| Compound | Symmetry | Case | Theory | Remark | Volume [Å³/atom] | measured |
|---|---|---|---|---|---|---|
| monoclinic Sb4As3I3 | Cm | - | PBE+D3(BJ) | - | 30.3 | - |
| rhombohedral Bi2Te3 | R-3m | +0.75% equibiaxial strain in (0001) | GFN1-xTB (tight binding) | - | 30.3 | unstrained Bi2Te3 (R-3m): volume 33.95 Å³/atom (diffraction) |
| monoclinic GaAlP2 | Cm | uniaxial strain ∥ [010]: -1.2% | r²SCAN | - | 20.2 | - |
| Ru4CSi3 | R3 | - | MACE-MPA-0 (machine-learned potential) | - | 12.7 | - |
| diamond (C) | - | +3.6% equibiaxial strain in (001) | PET-MAD-S 1.6 (machine-learned potential) | - | 6.0 | unstrained C (Fd-3m): volume 5.67 Å³/atom (293 K, diffraction) |
| monoclinic GaAl5N3P3 | Cm | -0.5% equibiaxial strain in (001) | GGA-PBEsol | - | 14.7 | - |
| tetragonal MgScLuO4 | I4mm | - | LDA | - | 10.7 | - |
| rhombohedral TeSO6 | R-3 | - | TPSS | - | 9.8 | - |
| monoclinic MoSSe | Cm | +0.5% equibiaxial strain in (100) | GFN1-xTB (tight binding) | doubtful: it relaxed to a cell whose proportions differ from the given one's by over 8% | 19.2 | - |
| perovskite-type RbNbO3 | Amm2 | - | MACE-MPA-0 (machine-learned potential) | - | 14.6 | volume 13.63 Å³/atom (300 K, diffraction) |
| monoclinic ZnMnTe2 | Cm | - | GGA-PBEsol | - | 28.4 | - |
| hexagonal InAlSn4N2 | P-6m2 | - | GGA-PBEsol | - | 19.3 | - |